Calculated properties

r²SCAN+U+rVV10 gives orthorhombic Br4 Cr1 Fe1 [P21212, #18] a volume of 25.6 Å³ per atom. In experiments on O3 V2 (R-3c), the volume is 9.86 Å³/atom (diffraction). r²SCAN+U predicts that monoclinic O3 V2 [C2/m, #12] has a volume of 13.6 Å³ per atom. r2SCAN gives rhombohedral B2 Be3 O6 [R3, #146] a volume of 7.1 Å³ per atom. r²SCAN+D3 gives monoclinic Gd4 S4 Se1 Te1 [P2/m, #10] a volume of 25.8 Å³ per atom. PBE predicts that rhombohedral B8 La1 [R-3m, #166] has a volume of 8.5 Å³ per atom. r2SCAN predicts that monoclinic La1 N5 Y4 [C2/m, #12] has a volume of 15.5 Å³ per atom. r2SCAN gives tetragonal Gd4 Ge1 O4 [I4/m, #87] a volume of 18.4 Å³ per atom. r2SCAN gives Sr3WO6 [Cc] a volume of 14.3 Å³ per atom. r²SCAN+U predicts that rhombohedral F4 Mn1 Na4 O1 [R3m, #160] has a volume of 12.5 Å³ per atom. r²SCAN+rVV10 predicts that tetragonal Cl2 Co4 Cs3 Se4 [I4/mmm, #139] has a volume of 25.0 Å³ per atom. Experimentally, P1 S4 Tl3 (Pnma) has a volume of 26.53 Å³/atom (diffraction). r²SCAN+rVV10 predicts that cubic P1 S4 Tl3 [I-43m, #217] has a volume of 26.8 Å³ per atom. When BaCa(CO3)2 (P21) is measured, the volume is 13.45 Å³/atom (diffraction). HSE06 predicts that BaCa(CO3)2 [R32] has a volume of 14.4 Å³ per atom. PBE predicts that Ti6OsAs [Pm-3] has a volume of 15.9 Å³ per atom. r²SCAN+U predicts that monoclinic Co1 In2 Mn1 O6 [P21/c, #14] has a volume of 10.6 Å³ per atom. r2SCAN predicts that orthorhombic Ga4 O5 [Pmm2, #25] has a volume of 15.2 Å³ per atom. In the lab, Na2CrF4 (P21/c) shows a volume of 12.92 Å³/atom (diffraction). r²SCAN+U predicts that Na2CrF4 [P4/mmm] has a volume of 13.7 Å³ per atom. r²SCAN+rVV10 gives Hg5W3S6 [P31m] a volume of 22.3 Å³ per atom. r2SCAN predicts that tetragonal Li3 Rh2 Ru4 Si3 [I4/mmm, #139] has a volume of 11.9 Å³ per atom. r2SCAN predicts that NiO(OH) [Pmn21] has a volume of 7.2 Å³ per atom. r2SCAN predicts that Sm2ReMnB4 [P21/m] has a volume of 13.2 Å³ per atom. r²SCAN+D4 gives YNbN2I2 [P2/c] a volume of 25.1 Å³ per atom. r2SCAN gives orthorhombic F1 Fe1 O2 Sr1 [Imma, #74] a volume of 12.3 Å³ per atom. r2SCAN gives Hf5Pt3C [P63/mcm] a volume of 17.2 Å³ per atom. r²SCAN+U+rVV10 predicts that hexagonal I3 W1 [P63/mcm, #193] has a volume of 37.2 Å³ per atom.